DFT results

Compound & Space group & Theory & Remark & Result & measured \\
\hline
ZrS2 on Mo0.25W0.75Se2 & - & r2SCAN+rVV10 & - & binding energy 15.7 meV/Å²; spacing 3.41 Å; interface dipole 0.118 eV & - \\
P4mm PbTiO3(210) on Pnma MoO3(100) & - & r2SCAN+rVV10 with HSE06 band edges & - & valence offset (film less substrate) 2.81 eV; conduction offset (film less substrate) 2.47 eV & - \\
SnO$_2$(101) (P4$_2$/mnm) on a CaSnO$_3$(0001) (R$\bar{3}$) substrate & - & r2SCAN+rVV10 with HSE06 band edges & - & valence offset (film less substrate) -1.57 eV; conduction offset (film less substrate) -3.52 eV & - \\
P42/mnm TiO2(100) on P42/ncm AuI(001) & - & r2SCAN+rVV10 with HSE06 band edges & - & valence offset (film less substrate) -2.90 eV; conduction offset (film less substrate) -1.63 eV & - \\
Ir(111) (Fm$\bar{3}$m) deposited on PtS$_2$(0001) (P$\bar{3}$m1) & - & r2SCAN+rVV10 & - & shortest distance across 2.28 Å; interface dipole 0.193 eV & - \\
Ta3MoNi2B4 & Amm2 & r²SCAN & - & work of adhesion to sapphire(0001) by r2SCAN 2.10 J/m²; wetting ratio with sapphire(0001) by r2SCAN 0.33 & - \\
C$_4$Ta$_5$Ti$_3$ & P2$_1$ & r²SCAN & - & magnetic moment 0.00 μB/atom & - \\
amorphous AlSmO3 on GaN & - & r2SCAN with hybrid band edges & a learned potential made the glass; 4f levels left out & hole barrier 1.17 eV & - \\
Fm-3m Mg2Ge(110) on Fd-3m Ge(110), fit 3 & - & r2SCAN+rVV10 & - & work of separation 1.57 J/m²; shortest distance across 2.47 Å; interface dipole -0.719 eV & - \\
Al(110) (Fm$\bar{3}$m) deposited on BiPO$_4$(10$\bar{1}$0) (P3$_1$21) & - & r2SCAN+rVV10 & - & shortest distance across 1.78 Å & - \\
CaSO$_4$(100) (Cmcm) deposited on YPO$_4$(100) (I4$_1$/amd) & - & r2SCAN+rVV10 & - & work of separation 1.29 J/m²; shortest distance across 2.33 Å; interface dipole -0.230 eV & - \\
Pt(110) (Fm$\bar{3}$m) deposited on Si$_3$Ge(112) (P$\bar{4}$m2) [diamond structure (110)] & - & r2SCAN+rVV10 & - & shortest distance across 2.29 Å; interface dipole 0.467 eV & - \\
BeNbO$_4$Rb & P31c & r²SCAN & - & density 3.66 g/cm³; energy above competing phases 63 meV/atom; cohesive energy 5.93 eV/atom & - \\
Ni$_2$Si$_2$Y & I4/mmm & r²SCAN & - & magnetic moment 0.00 μB/atom & - \\
P63/mmc WSe2(0001) on P-3m1 AgScSe2(10-10) & - & r2SCAN+rVV10 with HSE06 band edges & - & valence offset (film less substrate) 0.590 eV; conduction offset (film less substrate) 0.655 eV & - \\
CaSnF$_6$(01$\bar{1}$2) (R$\bar{3}$) with an Al(110) (Fm$\bar{3}$m) overlayer, coincidence cell 2 & - & r2SCAN+rVV10 with HSE06 band edges & this method failed a lab check: a barrier's change between two metals on one substrate & electron barrier 0.924 eV; hole barrier 7.05 eV & - \\
In(110) (I4/mmm) deposited on LaAlO$_3$(01$\bar{1}$2) (R$\bar{3}$c) & - & r2SCAN+rVV10 & - & shortest distance across 2.18 Å & - \\
TaIr6Ga & Fm-3m & r²SCAN & - & formation energy -0.40 eV/atom & - \\
MoSSe monolayer (S side down) supported on Ca$_2$N & - & r2SCAN+rVV10 & - & unrelaxed work of separation 1.87 J/m²; spacing 2.51 Å; work function of the contact 3.57 eV; change of vacuum level on adding the sheet 0.635 eV & - \\
Mg$_2$NiO$_4$ & Cmmm & r²SCAN & - & density 4.09 g/cm³; cohesive energy 4.93 eV/atom & - \\
interface of Ga$_{0.5625}$In$_{0.4375}$As with Al$_{0.875}$In$_{0.125}$P, (001) orientation, at the in-plane lattice constant of GaAs & - & HSE06 with spin–orbit coupling & - & electron barrier from the first layer into the second 0.164 eV; hole barrier from the first layer into the second 1.00 eV; calculated first layer's gap 0.784 eV; calculated second layer's gap 1.95 eV & - \\
interface of Ge with AlP$_{0.4375}$As$_{0.5625}$, (110) orientation, at the in-plane lattice constant of GaAs & - & HSE06 with spin–orbit coupling & - & hole barrier from the first layer into the second 1.40 eV; calculated first layer's gap 0.711 eV; calculated second layer's gap 1.99 eV & - \\
Ru(0001) on a Ta$_2$C(01$\bar{1}$2) substrate & - & r2SCAN+rVV10 & - & work of separation 4.49 J/m²; work of adhesion (at most twice the metal's surface energy) 4.49 J/m²; contact angle 67.4 degrees; spacing 1.92 Å & - \\
Pm-3m RbCaF3(110) on P3121 B2O3(01-11), fit 3 & - & r2SCAN+rVV10 with HSE06 band edges & - & valence offset (film less substrate) -1.77 eV; conduction offset (film less substrate) -1.57 eV & - \\
BaS(100) (Fm$\bar{3}$m) on a KCl(100) (Fm$\bar{3}$m) substrate, coincidence cell 2 & - & r2SCAN+rVV10 with HSE06 band edges & - & valence offset (film less substrate) 2.26 eV; conduction offset (film less substrate) -1.27 eV & - \\
interface of CdTe with Hg$_{0.6875}$Zn$_{0.125}$Cd$_{0.0625}$Mg$_{0.125}$Te, (001) orientation, at the in-plane lattice constant of CdTe & - & HSE06 with spin–orbit coupling & - & electron barrier from the first layer into the second -0.681 eV; hole barrier from the first layer into the second -0.280 eV; calculated first layer's gap 1.27 eV; calculated second layer's gap 0.305 eV & - \\
LaGa$_2$(0001) (P6/mmm) deposited on BaBr$_2$(001) (Pnma) & - & r2SCAN+rVV10 & - & shortest distance across 3.07 Å; interface dipole 1.59 eV & - \\
InP(111)B (F$\bar{4}$3m) deposited on Li$_2$CeP$_2$(0001) (P$\bar{3}$m1) & - & r2SCAN+rVV10 & - & work of separation 0.993 J/m²; shortest distance across 2.40 Å; interface dipole 1.69 eV & - \\
NaCl(100) (Fm$\bar{3}$m) deposited on Zn$_2$SnO$_4$(001) (Imma) [spinel (100)] & - & r2SCAN+rVV10 & - & work of separation 0.603 J/m²; shortest distance across 2.41 Å; interface dipole -0.142 eV & - \\
LiB$_3$O$_5$(100) (Pna2$_1$) on a GeO$_2$(100) (P4$_2$/mnm) substrate & - & r2SCAN+rVV10 with HSE06 band edges & - & valence offset (film less substrate) -0.809 eV; conduction offset (film less substrate) 3.86 eV & - \\
NbSe$_2$(0001) (P6$_3$/mmc) deposited on ZrCl$_2$(0001) (R3m) & - & r2SCAN+rVV10 & - & shortest distance across 3.65 Å; interface dipole 1.55 eV & - \\
tungsten monocarbide & R3m & r²SCAN & - & volume 10.4 Å³/atom & WC (P-6m2): volume 10.32 Å³/atom (diffraction) \\